Simulation summary

MACE-MPA-0 (machine-learned potential) gives Al<sub>2</sub>PSb [R3m, rhombohedral] a cell volume per atom of 24.7 Å³/atom.

When Rb2SnCl6 (Fm-3m) is measured, the volume is 28.94 Å³/atom (diffraction). PET-MAD-S 1.6+D3(BJ) (machine-learned potential) gives vacancy-ordered double perovskite Rb2SnCl6 [Fm-3m] a cell volume per atom of 28.1 Å³/atom.

PBE+D3(BJ) gives Sb<sub>4</sub>AsTe<sub>4</sub>Br [Cm, monoclinic] a cell volume per atom of 30.1 Å³/atom.

In experiments on GdN (Fm-3m), the volume is 15.62 Å³/atom (diffraction). r²SCAN gives GdN [Fm-3m] a cell volume per atom of 15.4 Å³/atom.

PET-OMat-S (machine-learned potential) predicts that Cs2MnHgF6 [Fm-3m] has a cell volume per atom of 22.2 Å³/atom.

PBE gives Ta<sub>5</sub>NbC<sub>2</sub>N [P1, triclinic] a cell volume per atom of 13.8 Å³/atom.

Experimentally, InGaO3 (P63/mmc) has a volume of 11.42 Å³/atom (diffraction). r²SCAN predicts that monoclinic InGaO3 [C2/m] has a cell volume per atom of 12.3 Å³/atom.

PET-OMat-S (machine-learned potential) gives SnGe<sub>3</sub>Si<sub>4</sub>C<sub>8</sub> [R3m, rhombohedral] a cell volume per atom of 11.8 Å³/atom.

Experimentally, GeBi2Te4 (R-3m) has a volume of 29.61 Å³/atom (diffraction). LDA predicts that GeBi<sub>2</sub>Te<sub>4</sub> [R3m, rhombohedral] has a cell volume per atom of 31.0 Å³/atom.

r²SCAN gives Sn<sub>2</sub>SiGeO<sub>8</sub> [Immm, orthorhombic] a cell volume per atom of 10.3 Å³/atom.

LDA predicts that In<sub>4</sub>Ga<sub>2</sub>AsP<sub>5</sub> [Cm, monoclinic] has a cell volume per atom of 23.5 Å³/atom.

PBE+D3(BJ) gives epsilon-InSe a cell volume per atom of 29.0 Å³/atom.

In the lab, Rb2HgO2 (I4/mmm) shows a volume of 24.39 Å³/atom (diffraction). PBEsol gives Rb<sub>2</sub>HgO<sub>2</sub> [Fmmm, orthorhombic] a cell volume per atom of 24.1 Å³/atom.

PET-OMAD-S (machine-learned potential) predicts that HfZrO<sub>4</sub> [Pban, orthorhombic] has a cell volume per atom of 11.0 Å³/atom.

PBE+D3(BJ) gives K<sub>3</sub>TeH [Pm-3m, cubic] a cell volume per atom of 29.3 Å³/atom.

PET-OMat-S (machine-learned potential) gives BeAlB [F-43m] a cell volume per atom of 10.2 Å³/atom.

SevenNet-0 (machine-learned potential) gives MgMnS<sub>2</sub> [Cm, monoclinic] (remark: not the ground state) a cell volume per atom of 17.8 Å³/atom.

PBE+D3(BJ) gives WSTe [Pm, monoclinic] a cell volume per atom of 21.3 Å³/atom.

Experiment gives GeTe (Fm-3m) a volume of 27.16 Å³/atom (diffraction). MACE-MPA-0 (machine-learned potential) gives rhombohedral GeTe a cell volume per atom of 28.6 Å³/atom.

PBEsol gives CoNiCu [P3m1, trigonal] a cell volume per atom of 10.7 Å³/atom.

r²SCAN gives In<sub>4</sub>GaAlN<sub>6</sub> [Cm, monoclinic] a cell volume per atom of 13.8 Å³/atom.

MEAM (force field) gives CoCu [P63/mmc] a cell volume per atom of 11.6 Å³/atom.

As measured, SiO2 (P3121) has a volume of 12.58 Å³/atom (diffraction). Tersoff (force field) predicts that SiO<sub>2</sub> [Pna2<sub>1</sub>, orthorhombic] has a cell volume per atom of 15.8 Å³/atom.

PBEsol predicts that GeSn<sub>2</sub>N<sub>4</sub> [P2<sub>1</sub>/m, monoclinic] has a cell volume per atom of 15.2 Å³/atom.

MEAM (force field) predicts that PtCu<sub>3</sub> [C2/m, monoclinic] has a cell volume per atom of 12.8 Å³/atom.

PET-OMAD-S (machine-learned potential) gives LaYO3 [P-3m1] (remark: doubtful: it relaxed to a cell whose proportions differ from the given one's by over 8%) a cell volume per atom of 15.2 Å³/atom.

rigid-ion Morse (force field) gives Sr<sub>2</sub>ZrTiO<sub>6</sub> [I4/m, tetragonal] a cell volume per atom of 13.1 Å³/atom.

EAM (force field) predicts that Co<sub>4</sub>Ni<sub>2</sub>PtCu<sub>5</sub> [Pmm2, orthorhombic] has a cell volume per atom of 11.5 Å³/atom.

PET-OMat-S (machine-learned potential) predicts that VNbC<sub>2</sub> [P-6m2, hexagonal] has a cell volume per atom of 10.2 Å³/atom.

As measured, ScN (Fm-3m) has a volume of 10.94 Å³/atom (diffraction). SevenNet-0 (machine-learned potential) predicts that rock-salt ScN has a cell volume per atom of 11.5 Å³/atom.

PBEsol gives Al<sub>4</sub>PN<sub>3</sub> [P-43m, cubic] a cell volume per atom of 12.6 Å³/atom.

GFN1-xTB (tight binding) gives SiGe<sub>5</sub>C<sub>4</sub> [Cm, monoclinic] (remark: doubtful: it relaxed to a cell whose proportions differ from the given one's by over 8%) a cell volume per atom of 14.3 Å³/atom.